First-principles data

CuYOSe (space group #129)
functional: SevenNet-l3i5 (machine-learned potential)
remark: without LO-TO splitting
highest-frequency Γ mode without LO–TO splitting: 502 cm⁻¹

Sn4GeTe5 (space group I4), +1.12% shear strain between [100] and [001]
functional: r2SCAN
minimum optical phonon frequency ω_min at the Γ point (imaginary modes negative): 34.36 cm⁻¹

Hg4S3Te (space group R3m), on the lattice of Cd4S3Te
functional: r2SCAN
remark: without LO-TO splitting
highest-frequency Γ mode without LO–TO splitting: 280 cm⁻¹

RuMoCN (space group Amm2)
functional: PBEsol
remark: doubtful: the average over energy may be far from the value at the Fermi level itself, and can even change the other way
density of states N(E) averaged over approximately E_F ± 0.2 eV: 0.461 states/eV per atom

GaZnY2 (space group #71)
functional: LDA
density of states N(E) averaged over approximately E_F ± 0.4 eV: 0.662 states/eV per atom

Hf2SnGeO8 (space group Cmm2)
functional: LMBJ
m_e*: 0.56 mₑ

Al3Nb3Si2C4 (space group #164)
functional: HSE06
calculated band gap: 0.00 eV

HfSnPt2Se8 (space group P2/m), +1.2% uniaxial strain along [100]
functional: r2SCAN+D3(BJ)
calculated minimum direct band gap: 0.952 eV

AlGa4N5 (space group #119)
functional: PET-OMat-S+D3(BJ) (machine-learned potential)
average κ_L at 300 K: 111.2 W/m-K
lattice thermal conductivity κ_⊥ (normal to c) at 300 K: 128.3 W/m-K
directionally averaged lattice thermal conductivity at 300 K without isotope scattering: 125.5 W/m-K

SrPtO3 (space group Cmcm)
functional: PBEsol
atomic volume: 12.3 A^3/atom

CuNi2Al3 (space group P4/mmm)
functional: r2SCAN
atomic volume: 12.1 A^3/atom

Zr4CO3 (space group #10)
functional: r2SCAN
atomic volume: 12.3 A^3/atom

molybdenum diboride (space group #59)
functional: PBEsol
atomic volume: 9.4 A^3/atom
experiment: MoB2 (P6/mmm): volume 8.36 Å³/atom (diffraction)

SnCuAg2S4 (space group #82)
functional: SevenNet-l3i5 (machine-learned potential)
polycrystalline shear modulus in the Voigt-Reuss-Hill approximation: 11.65 GPa
E_Hill: 32.71 GPa
C11: 64.79 GPa
C12: 54.94 GPa
C13: 51.07 GPa
C33: 63.62 GPa

RhSrCl6 (space group #166)
functional: SevenNet-l3i5 (machine-learned potential)
remark: doubtful: it relaxed to a cell whose proportions differ from the given one's by over 8%
ΔE_f: -1.20 eV per atom

BiSnSe3 (space group #148)
functional: PET-OMat-S+D3(BJ) (machine-learned potential)
compression modulus: 30 GPa